r2SCAN meta-GGA gives an orthorhombic NiNbAs(001) slab (Pnma) (3.6 Å slab) a nearest-neighbor distance averaged over all atoms of 2.404 angstrom, a slab thickness d between the centres of the outermost atoms of 2.425 angstrom and a separation of the closest pair of atoms of 2.299 angstrom.
r2SCAN+D3(BJ) gives trigonal ordered In0.25Ga0.5Al0.25Se (P3m1) a theoretical largest E_g near the Fermi energy of 1.208 eV and a theoretical E_gap (HOMO-LUMO) of 1.208 eV.
WC gives an orthorhombic ordered In0.2Ga0.8P0.8Sb0.2(100) slab (Imm2) (6.0 Å slab) a VBM depth below vacuum of 5.22 eV.
sX-LDA gives a sheet of trigonal Al2Si2P3Br3 (P31m) (1-layer slab) (remark: doubtful) a VBM depth below vacuum of 6.57 eV.
optPBE-vdW predicts that Na5CuAs2 (C2/m) has a theoretical E_gap of 0.44 eV.
r2SCAN meta-GGA gives orthorhombic Cu3SrO4 (Cmmm) (remark: doubtful) a magnetic moment per atom of 0.12 μ_B/atom.
DFT (PBEsol) predicts that a neutral In interstitial in InCoTiSe3 (P21/m) (36-atom cell) has a largest displacement of a host atom of 0.439 angstrom.
r2SCAN meta-GGA predicts that a sheet of Pt2MnSe6 has a VBM depth below vacuum of 5.70 eV.
DFT (PBEsol) gives a (0001) film of Mo2Ta5 (approximately 13 Å thick, {111} in cubic notation) a lattice parameter a of 4.584 angstrom, a nearest-neighbor distance averaged over all atoms of 2.673 angstrom and an out-of-plane distance between the outermost atoms of 11.58 angstrom.
DFT (PBEsol) gives orthorhombic PtIrEu (Imma) a mean separation ⟨d⟩ between iridium and its 6 closest neighbors of 2.685 angstrom.
DFT (PBEsol) gives CsH2I (Pmmn) an atomic volume of 29.3 Å3/atom.
HSE06 hybrid DFT predicts that the (100) surface of K3InBr4 (I4/mmm) (16.3 Å film) has a surface energy σ of 0.09 J m-2.
HSE06 hybrid DFT gives hexagonal InCuSc (P63/mmc) an electronic density of states near the Fermi level (within about 0.4 eV) of 0.518 states/eV per atom.
MS1 predicts that an orthorhombic RbIO3(110) slab (Pmn21) (10.9 Å slab) has an EA of 2.11 eV.
DFT (PBEsol) gives a Zn substitutional on Ti (Zn(Ti)) in hexagonal TiB2 (1 out of 8) an electronic density of states near the Fermi level (within about 0.4 eV) of 0.175 states/eV per atom.
In the lab, MnB (Cmcm) shows a saturation moment per atom of 0.77 μB (10 K, vibrating-sample magnetometry). HSEsol predicts that CrB-type MnB has a magnetic moment per atom of 1.30 μ_B/atom.
DFT (PBEsol) gives the (100) surface of La2Ru2Al (Immm) (8.0 Å film) a vacuum work function of 3.21 eV.
r2SCAN meta-GGA predicts that a sheet of NbS2H (R3m) (1 layer) has an EA of 4.26 eV.
MACE-MPA-0 (machine-learned potential) predicts that TiTaNbMn3 (I4/mmm) has a shear modulus (VRH average) of 90.44 GPa, a Hill-averaged Young's modulus of 240.1 GPa, a frequency of the highest optical mode at Γ in the computed cell of 286.5 cm⁻¹, an energy of mixing ΔE_mix (reference states: TiNb2Mn3 and TiTa2Mn3, both in space group P4/mmm) of -0.400 meV per atom, a ν_H of 0.327 and a v_L (polycrystal) of 6.061 km s⁻¹.
DFT (PBEsol) predicts that the (110) surface of In2AlAs3 (C2221) (16.9 Å film) has a theoretical minimum direct band gap of 0.922 eV.
HSE06 hybrid DFT gives a hexagonal HCoOCl(11-20) slab (P63mc) (4.9 Å slab) an EA of 4.26 eV.
PET-OMAD-S+D3(BJ) (machine-learned potential) gives rhombohedral V2Mg3O8 (R-3m) a bulk modulus K of 126 GPa.
PBEsol+DMFT predicts that a hexagonal Al3ZnTi2(10-10) slab (P63/mmc) (4.4 Å slab) has a largest lasting magnetic moment of any d shell in the paramagnetic regime of 0.402 μB, a maximum instantaneous local moment of a d shell of 1.720 μB and a QP mass enhancement of 1.329.
DFT (PBEsol) predicts that a hexagonal Sc2N(11-20) slab (P63mc) (4.8 Å slab) has a vacuum work function of 3.00 eV.
GW (G₀W₀@r2SCAN) predicts that TlNbOF4 (C2) has a theoretical largest E_g near the Fermi energy of 7.150 eV and a theoretical E_gap (HOMO-LUMO) of 7.150 eV.
r2SCAN+D3(BJ) gives a sheet of trigonal P (P-3m1) (1-layer slab) a VBM depth below vacuum of 6.41 eV.
BLYP gives a neutral vacancy on the Bi sublattice (V(Bi)) (site 1 of 2) in trigonal ordered Rb0.5K0.5SnBi (P3m1) (periodic cell with 24 atoms) a largest on-site spin moment of 0.212 μB.
HSE06 hybrid DFT gives the (110) surface of TiRh2Al3 (P4/mmm) (4.2 Å film) (remark: doubtful: it includes the strain energy of another functional's geometry) a surface energy σ of 1.99 J m-2.
DD-r2SCANH predicts that wolframite NbInO4 has a theoretical largest E_g near the Fermi energy of 5.549 eV and a theoretical E_gap (HOMO-LUMO) of 5.549 eV.
DFT-LDA gives an As substitutional on S (As(S)) (4-fold site) in monoclinic MnSc2S4 (C2/m) (1 out of 16) (remark: doubtful: it includes the strain energy of another functional's geometry) a substitution energy E_sub of 2.72 eV.
r2SCAN meta-GGA predicts that orthorhombic Ni2PtFe3 (Pmma) has an electronic density of states near the Fermi level (within about 0.4 eV) of 0.582 states/eV per atom, a spin polarization around the Fermi energy of -52.19 % and a largest on-site spin moment of 3.102 μB.
DFT (PBEsol) gives tetragonal GaPdY2 (P4/mmm) a C13 of 69.51 GPa, a C33 of 102.4 GPa, a C44 of 39.37 GPa, a ν_H of 0.324, a v_L (polycrystal) of 4.320 km s⁻¹ and an isotropic aggregate V_S of 2.203 km s⁻¹.